| compound | space group | case | functional | result | lab value |
|---|---|---|---|---|---|
| CN₄Si₄ | P2₁, no. 4 | without spin polarization | DFT (r2SCAN) | calculated lowest direct bandgap 5.08 eV | - |
| gallium aluminum sulfide (GaAlS₃) | Pnma, no. 62 | - | hybrid DFT (HSE06) | calculated lowest direct bandgap 3.83 eV; density ρ 3.05 g/cc; energy above the convex hull of competing phases -16 meV per atom | - |
| Sr3LaWN5 | P21 | - | DFT (r2SCAN) | calculated lowest direct bandgap 1.35 eV | - |
| Cd3IrO6 | Ia-3 | - | hybrid DFT (HSE06) | calculated lowest direct bandgap 1.38 eV | - |
| Ag4PtSe3 | P-1 | - | r2SCAN+rVV10 | calculated lowest direct bandgap 0.54 eV | - |
| Cu6CoMo4O16 | F-43m | - | r2SCAN+U | calculated lowest direct bandgap 2.40 eV | - |
| SnSe3 | P1 | - | r2SCAN+rVV10 | calculated lowest direct bandgap 0.29 eV | - |
| barium titanium nitride (BaTiN₂) | P4/nmm, no. 129 | - | hybrid DFT (HSE06) | calculated lowest direct bandgap 1.99 eV | - |
| Sn3Se5 | Pnma | - | r2SCAN+rVV10 | calculated lowest direct bandgap 0.64 eV | - |
| lead chromate (PbCrO₄) | I4₁/amd, no. 141 | - | hybrid DFT (HSE06) | calculated lowest direct bandgap 2.68 eV | PbCrO4 (monazite, monoclinic P21/n, P21/c): band gap = 2.3 eV (optical absorption) |
| bismuth nickel sulfide (Bi₂Ni₂S₅) | C2/m, no. 12 | - | DFT (r2SCAN) | calculated lowest direct bandgap 0.83 eV | - |
| B₂MnO₈Si₂ | P321, no. 150 | - | r2SCAN+U | calculated lowest direct bandgap 5.81 eV | - |
| α-PbO2-type calcium chloride | - | - | hybrid DFT (HSE06) | calculated lowest direct bandgap 7.11 eV | CaCl2 (Pnnm): band gap = 10.5 eV (single crystal, XPS and quantum yield) |
| Lu2NiO4 | P21/c | - | r2SCAN+U | calculated lowest direct bandgap 3.48 eV | - |
| sodium hafnium sulfide (Na₂HfS₃) | C2/m, no. 12 | - | hybrid DFT (HSE06) | calculated lowest direct bandgap 3.19 eV; density ρ 4.25 g/cc; energy above the convex hull of competing phases -165 meV per atom | - |
| Li₂C₂O₄·10H₂O | P1̄, no. 2 | - | hybrid DFT (HSE06) | calculated lowest direct bandgap 5.35 eV | - |
| C₂H₄As₄O₄ | P2₁/m, no. 11 | - | HSE06+D3 | calculated lowest direct bandgap 3.72 eV; density ρ 3.50 g/cc; energy above the convex hull of competing phases 261 meV per atom | - |
| zinc titanium nitride (ZnTiN₂) | Pmc2₁, no. 26 | - | hybrid DFT (HSE06) | calculated lowest direct bandgap 3.48 eV | - |
| magnesium silicon phosphide (MgSiP₂) | Pna2₁, no. 33 | - | DFT (r2SCAN) | calculated lowest direct bandgap 2.27 eV | MgSiP2 (chalcopyrite, I-42d): band gap = 2.34 eV (UV-vis-NIR transmittance) |
| lithium copper oxide (Li₂₂Cu₄O₁₃) | C2/m, no. 12 | - | hybrid DFT (HSE06) | calculated lowest direct bandgap 3.30 eV | - |
| magnesium metaborate (MgB₂O₄) | Pccn, no. 56 | - | hybrid DFT (HSE06) | calculated lowest direct bandgap 7.81 eV | - |
| ZnScInSe4 | P21/c | - | r2SCAN+rVV10 | calculated lowest direct bandgap 1.50 eV | - |
| zinc-blende GaAs | F-43m | - | hybrid DFT (HSE06) | calculated lowest direct bandgap 1.36 eV | band gap = 1.43 eV (bulk) |
| zinc indium sulfide (Zn₂In₂S₅) | R3m, no. 160 | - | hybrid DFT (HSE06) | calculated lowest direct bandgap 0.81 eV; calculated Eg^SOC 0.78 eV | band gap = 2.62 eV (IIIa, 300 K, direct, E perpendicular to c, reflection), band gap = 2.5 eV (IIIa, 300 K, direct, E perpendicular to c, reflection) |
| Ca3LaAs3 | R3c | - | hybrid DFT (HSE06) | calculated lowest direct bandgap 1.60 eV; calculated Eg^SOC 0.97 eV | - |
| bismuth oxyfluoride (BiOF) | I4̄, no. 82 | - | DFT (r2SCAN) | calculated lowest direct bandgap 3.75 eV | BiOF (matlockite (PbFCl) type, P4/nmm): band gap = 3.6 eV |
| Fe₂NiO₆Si | P1̄, no. 2 | - | hybrid DFT (HSE06) | calculated lowest direct bandgap 3.54 eV; density ρ 4.68 g/cc | - |
| intermetallic Cs₅Au₅HgBi₄ | P2/c, no. 13 | - | hybrid DFT (HSE06) | calculated lowest direct bandgap 1.72 eV; calculated Eg^SOC 1.45 eV | - |
| FeMnO₁₂Pb₂Sr₂TaW | Cc, no. 9 | - | hybrid DFT (HSE06) | calculated lowest direct bandgap 2.07 eV | - |
| LiFe2F6 | P42nm | - | r2SCAN+U | calculated lowest direct bandgap 0.98 eV | - |
| S₃SbY₂ | P3̄m1, no. 164 | - | r2SCAN+rVV10 | calculated lowest direct bandgap 0.86 eV | - |
| MgAlVO4 | Imma | - | hybrid DFT (HSE06) | calculated lowest direct bandgap 2.90 eV | - |